Within PBE0@PBE, HfSiC<sub>2</sub> [#156] is found to have a calculated widest gap near the Fermi level of 2.461 eV and a calculated gap between filled and empty levels of 2.461 eV. An antimony-for-sulfur substitution (site 1 of 2) in a sheet of Ge<sub>2</sub>SSe (25% Sb) was studied in HSEsol, where its calculated widest gap near the Fermi level equals 0.903 eV and its calculated gap between filled and empty levels equals 0.000 eV. AgAuF4 [I4/mcm] was studied in HSE06@PBE (remark: doubtful), where its calculated widest gap near the Fermi level equals 2.754 eV. Within vdW-DF-cx, a neutral F vacancy (VF) (next to 4 Ba) in BaSnF4 [P4/nmm] (24 atoms per supercell) is found to have a calculated widest gap near the Fermi level of 2.459 eV and a calculated gap between filled and empty levels of 0.000 eV. Within DFT (PBEsol), a boron-for-zinc substitution (site 2 of 3) in cadmium zinc sulfide (Cd<sub>2</sub>Zn<sub>3</sub>S<sub>5</sub>) [#8] (1 in 9) is found to have a calculated widest gap near the Fermi level of 1.018 eV and a calculated gap between filled and empty levels of 0.000 eV. beryllium zinc selenide (BeZnSe<sub>2</sub>) [#156] was studied in HSE06 hybrid DFT, where its calculated widest gap near the Fermi level equals 3.338 eV and its calculated gap between filled and empty levels equals 3.338 eV. A carbon-for-nitrogen substitution (next to 4 Si) in GeSi<sub>5</sub>N<sub>8</sub> [#166] (12.5% C) was studied in PBE+D2 (remark: doubtful: the moment doesn't fit the electron count, so bands are partly filled on this k-mesh), where its calculated widest gap near the Fermi level equals 0.975 eV and its calculated gap between filled and empty levels equals 0.000 eV. Within HSE06 hybrid DFT, a neutral sulfur-site vacancy in InGaSSe [#187] (32-atom cell) (remark: doubtful) is found to have a calculated widest gap near the Fermi level of 0.641 eV. aluminum indium nitride (Al<sub>3</sub>InN<sub>4</sub>) [#215] was studied in HSE06@PBE, where its calculated widest gap near the Fermi level equals 3.566 eV and its calculated gap between filled and empty levels equals 3.566 eV. hafnium titanium oxide (HfTi<sub>3</sub>O<sub>8</sub>) [#65] was studied in DFT-LDA, where its calculated widest gap near the Fermi level equals 1.878 eV and its calculated gap between filled and empty levels equals 1.878 eV. A neutral interstitial hydrogen atom in sodium potassium fluoride (Na<sub>3</sub>K<sub>2</sub>F<sub>5</sub>) [#166] (30-atom cell) was studied in DFT (PBE), where its calculated widest gap near the Fermi level equals 2.651 eV and its calculated gap between filled and empty levels equals 2.651 eV. A zinc-for-gallium substitution (site 1 of 3) in gallium aluminum oxide (Ga<sub>3</sub>AlO<sub>6</sub>) [#146] (1 in 12) was studied in DFT (PBEsol), where its calculated widest gap near the Fermi level equals 3.103 eV and its calculated gap between filled and empty levels equals 0.000 eV. As measured, Al0.5Ga1.5O3 (alloy, monoclinic beta, C2/m) has a band gap of 5.15 eV (film, XPS energy loss onset).